Calculated properties

Compound & Symmetry & System & Method & Remark & Result & observed \\
\hline
RhPt₃ & P4/mmm & - & DFT (PBEsol) & - & near-Fermi-level density of states (DOS, window half-width ≈ 0.2 eV) 1.892 states/eV per atom; free-carrier plasma energy averaged over all directions 7.721 eV; Drude ħω_p (ab-plane component) 7.900 eV; unscreened plasma frequency along c 7.351 eV; mean ρ0 × λ over crystal directions 3.759 10⁻¹⁶ Ω m²; product of resistivity and electron mean free path in the ab plane 3.604 10⁻¹⁶ Ω m² & - \\
Ag2Hf2NbPO10 & C2 & - & MACE-MPA-0 (machine-learned potential) & - & cell volume per atom 15 Å^3/atom & - \\
BaRh₂Sn & R3̄m & - & DFT (PBEsol) & - & frequency of the lowest Γ-point optical mode (negative values denote imaginary frequencies) 56.46 cm-1; ρab (phonon-limited, 300 K) 23.07 uOhm cm; phonon-induced electrical resistivity in the c direction at 300 K 304.3 uOhm cm; electron-phonon coupling strength λ 0.550; mean free path of electrons at 300 K 4.655 nm & - \\
SiC & Imm2 & - & HSE06 hybrid DFT & - & calculated band gap Eg 1.2 eV & SiC (hexagonal, P63mc): band gap = 3.0 eV (293 K) \\
Cu₂Zn₄GeSi & P6̄m2 & in the unit cell of Rh₂Zn₄GeSi & r2SCAN+D3(BJ) & - & near-Fermi-level density of states (DOS, window half-width ≈ 0.2 eV) 0.294 states/eV per atom & - \\
SrCaS4 & P2/c & - & SevenNet-0 (machine-learned potential) & - & cell volume per atom 25 Å^3/atom & - \\
InGa3Te2S2 & P3m1 & - & rVV10 & - & elastic stiffness c44 9.91 GPa; Poisson's ratio νH in the Hill approximation 0.278 & - \\
Cs₄BeSb₂ & R3̄m & - & SG4 & - & frequency of the lowest Γ-point optical mode (negative values denote imaginary frequencies) 25.60 cm-1 & - \\
Zr₂AlC & R3̄m & - & DFT (PBEsol) & - & intrinsic resistivity at 300 K 21 uOhm cm & - \\
Rh₅Zn & P4/mmm & under biaxial strain of +1.6% in the (001) plane & r2SCAN meta-GGA & without LO-TO splitting & highest Γ-point phonon frequency 234 cm-1 & - \\
Ga3AlNAs3 & Pm & +1% biaxial strain in the (001) plane, other dimensions held & DFT (PBEsol) & - & frequency of the lowest Γ-point optical mode (negative values denote imaginary frequencies) 48.10 cm-1 & - \\
YNiAg & Cmcm & in the unit cell of YPtAg & HSE06 hybrid DFT & - & near-Fermi-level density of states (DOS, window half-width ≈ 0.2 eV) 0.500 states/eV per atom & - \\
MgGeTeO₆ & P312 & - & r2SCAN meta-GGA & - & electron effective mass 0.38 m0 & - \\
NbMoCo₂ & Cmmm & - & HSE06 hybrid DFT & doubtful: it includes the strain energy of another functional's geometry & heat of formation 0.4 eV/atom & - \\
InGa₆P₇ & Imm2 & - & DFT (PBEsol) & - & largest Ga–ligand distance in the first coordination shell 2.372 Å & - \\
GaAlSb₂ & P2/m & - & PBEsol+D4 & - & cell volume per atom 29 Å^3/atom & - \\
AgMn2InTe4 & I-42m & +1.5% biaxial strain in the (001) plane, other dimensions held & MACE-MPA-0+D3(BJ) (machine-learned potential) & - & frequency of the lowest Γ-point optical mode (negative values denote imaginary frequencies) 38.51 cm-1 & - \\
TaFePtPd & I4̄m2 & - & DFT-LDA & - & near-Fermi-level density of states (DOS, window half-width ≈ 0.2 eV) 1.125 states/eV per atom; mean magnitude of the group velocity on the Fermi surface 2.523 10⁵ m/s; spin polarization near EF -59.87 %; highest spin moment of any atom 1.640 μ_B & - \\
ThCr2Si2-type GdIr₂Si₂ & - & under biaxial strain of -1% in the (001) plane & MGGAC & - & near-Fermi-level density of states (DOS, window half-width ≈ 0.4 eV) 0.293 states/eV per atom; highest spin moment of any atom 6.896 μ_B & - \\
ZrV₂S₂Se₄ & C2 & - & PBEsol+DMFT & - & calculated band gap Eg 0.0 eV & - \\
Mg₃TaN₃ & Cmcm & - & Hartree-Fock+SOC & - & calculated band gap Eg 0.8 eV & - \\
CsK₂InCl₆ & R3 & under biaxial strain of +2% in the (0001) plane & HSE06 hybrid DFT & - & calculated minimum direct band gap 5.346 eV & - \\
L12 CrNi₃ & Pm3̄m & [001] axis strained uniaxially by -2% & AM05+SOC & - & net magnetic moment μ 0.5 μB/atom & - \\
NaDyS₂ & R3̄m & under biaxial strain of +1% in the (112̄0) plane & MACE-MPA-0 (machine-learned potential) & without LO-TO splitting & highest Γ-point phonon frequency 260 cm-1 & - \\
Mn₅Pt & Cmmm & - & DFT (PBEsol) & doubtful & mass density 11.06 g/cm³; mean nearest-neighbour (NN) spacing 2.519 Å; lattice constant a 3.621 Å; lattice parameter b 10.90 Å; unit cell dimension c 3.572 Å; avg. 1NN shell distance (Mn site) 2.675 Å & - \\
Be₂HgSSe₂ & Cmc2₁ & - & HSE06 hybrid DFT & - & calculated minimum direct band gap 2.854 eV & - \\
LiNbO3-type ZnSnO3 & R3c & +2% biaxial strain in the (11-20) plane & r2SCAN meta-GGA & - & lattice constant a 5.327 Å; unit cell dimension c 14.30 Å; mass density 6.705 g/cm³; mean nearest-neighbour (NN) spacing 2.008 Å; smallest first-neighbour distance of tin 2.040 Å; largest Sn–ligand distance in the first coordination shell 2.132 Å & unstrained ZnSnO3 (R3c): a = 5.262, c = 14.003 Å (powder) \\
Ti₆ZnSb₂ & P6̄2m & - & DFT (PBEsol) & - & elastic stiffness c33 164.3 GPa; elastic stiffness c44 75.53 GPa; Poisson's ratio νH in the Hill approximation 0.282; polycrystalline longitudinal elastic wave velocity vl 5.788 km/s; speed of sound (shear waves, polycrystal) 3.189 km/s; θD from the mean sound velocity 407.8 K & - \\
TaNbWZn & I4/mmm & - & r2SCAN meta-GGA & - & near-Fermi-level density of states (DOS, window half-width ≈ 0.4 eV) 0.475 states/eV per atom; largest normal-mode wavenumber at the simulation cell's Brillouin-zone center 235.2 cm-1; E_mix (ref. Nb₂WZn and Ta₂WZn, both P4/mmm) 0.600 meV atom⁻¹ & - \\
WRu₂Ag & Ama2 & - & MACE-MPA-0 (machine-learned potential) & - & polycrystalline shear modulus in the Voigt-Reuss-Hill approximation 76.66 GPa; VRH-averaged elastic modulus E 208.8 GPa; Poisson's ratio νH in the Hill approximation 0.362; polycrystalline longitudinal elastic wave velocity vl 5.084 km/s; speed of sound (shear waves, polycrystal) 2.367 km/s; θD from the mean sound velocity 321.9 K & - \\
Pt & Fm3̄m & +2.25% biaxial strain parallel to (111), zero out-of-plane strain & PET-OMAD-S (machine-learned potential) & - & E_strain 24.27 meV atom⁻¹; ⟨σ∥⟩ (tension positive) 11.00 GPa & - \\
InGaN₂ & I4̄2d & under biaxial strain of -1% in the (001) plane & DFT (PBEsol) & - & calculated band gap Eg 0.5 eV & In0.5Ga0.5N (alloy, wurtzite, P63mc): band gap = 1.75 eV (film, 295 K, optical absorption) \\